{"compound": "TaSbSe5", "space_group": "No. 6", "system": "at 1 GPa", "method": "PET-MAD-S 1.6+D3(BJ) (machine-learned potential)", "atomic volume [A^3/atom]": 29}
{"compound": "Li6Hf2Se7", "space_group": "C2/c", "method": "SevenNet-0 (machine-learned potential)", "atomic volume [A^3/atom]": 22}
{"compound": "cubic Li3Bi", "space_group": "Fm-3m", "method": "optB88-vdW", "atomic volume [A^3/atom]": 19}
{"compound": "α-quartz-type GaAsO4", "system": "-0.8% biaxial strain in the (10-10) plane", "method": "PET-MAD-S 1.6 (machine-learned potential)", "atomic volume [A^3/atom]": 14, "observed": "unstrained GaAsO4 (P3121): volume 13.63 Å³/atom (293 K, diffraction)"}
{"compound": "LaAg2", "space_group": "No. 191", "method": "DFT (PBEsol)", "atomic volume [A^3/atom]": 23}
{"compound": "KSc3VP4", "space_group": "P-43m", "system": "+1.2% biaxial strain in the (001) plane", "method": "PET-OMat-S (machine-learned potential)", "atomic volume [A^3/atom]": 28}
{"compound": "ordered Ba0.5Sr0.5ZrO3", "space_group": "No. 123", "system": "P4/mmm order with 33% unlike pairs", "method": "rigid-ion Morse (force field)", "atomic volume [A^3/atom]": 15}
{"compound": "CuGaS2", "space_group": "No. 123", "system": "+3% uniaxial strain along [001]", "method": "DFT (PBEsol)", "atomic volume [A^3/atom]": 16, "observed": "unstrained CuGaS2 (I-42d): volume 18.75 Å³/atom (diffraction)"}
{"compound": "CoNi3Si8", "space_group": "No. 123", "method": "GFN1-xTB (tight binding)", "atomic volume [A^3/atom]": 15}
{"compound": "Ga2AlP2As", "space_group": "No. 156", "method": "PET-OMat-S (machine-learned potential)", "atomic volume [A^3/atom]": 22}
{"compound": "ordered YGaAl0.5In0.5N3", "space_group": "No. 1", "system": "P1 order with 57% unlike pairs", "method": "PET-MAD-S 1.6+D3(BJ) (machine-learned potential)", "atomic volume [A^3/atom]": 14}
{"compound": "ordered AlP0.25As0.25Sb0.5", "space_group": "No. 156", "method": "DFT (PBE)", "atomic volume [A^3/atom]": 26}
{"compound": "pyrite-type HAlO2", "method": "PET-OMat-S (machine-learned potential)", "atomic volume [A^3/atom]": 7, "observed": "HAlO2 (Pnma): volume 7.38 Å³/atom (diffraction)"}
{"compound": "TlSe-type TlInS2", "method": "PET-OMAD-S (machine-learned potential)", "atomic volume [A^3/atom]": 25, "observed": "TlInS2 (P63/mmc): volume 23.43 Å³/atom (diffraction)"}
{"compound": "ordered W0.5Mo0.5Rh3", "space_group": "No. 187", "method": "MACE-MPA-0 (machine-learned potential)", "atomic volume [A^3/atom]": 14}
{"compound": "InAl2P3", "space_group": "Cmc21", "system": "-1.5% biaxial strain in the (001) plane", "method": "GFN1-xTB (tight binding)", "atomic volume [A^3/atom]": 22}
{"compound": "ordered Hf0.5Zr0.5N", "space_group": "No. 187", "system": "-2% uniaxial strain along [0001]", "method": "DFT (PBEsol)", "atomic volume [A^3/atom]": 11}
{"compound": "Cd2ZnSe3", "space_group": "No. 44", "method": "DFT (PBE)", "atomic volume [A^3/atom]": 28}
{"compound": "ScAlO3", "space_group": "No. 146", "system": "R3 order with 50% unlike pairs", "method": "DFT (PBEsol)", "atomic volume [A^3/atom]": 10, "observed": "ScAlO3 (Pnma): volume 9.30 Å³/atom (283 K, diffraction)"}
{"compound": "ordered Cd0.5Zn0.5Se", "space_group": "No. 156", "method": "DFT (PBEsol)", "atomic volume [A^3/atom]": 25}
{"compound": "MgPbS2", "space_group": "No. 59", "system": "+1% uniaxial strain along [100]", "method": "DFT (PBEsol)", "atomic volume [A^3/atom]": 22}
{"compound": "ordered Ba0.75Sr0.25MoO4", "space_group": "No. 1", "system": "+0.75% biaxial strain in the (010) plane", "method": "DFT (r2SCAN)", "atomic volume [A^3/atom]": 16}
{"compound": "MgGeSn2O6", "space_group": "R3", "method": "DFT (PBE)", "atomic volume [A^3/atom]": 13}
{"compound": "Zn3Sc2O6", "space_group": "R3m", "method": "SevenNet-l3i5 (machine-learned potential)", "atomic volume [A^3/atom]": 13}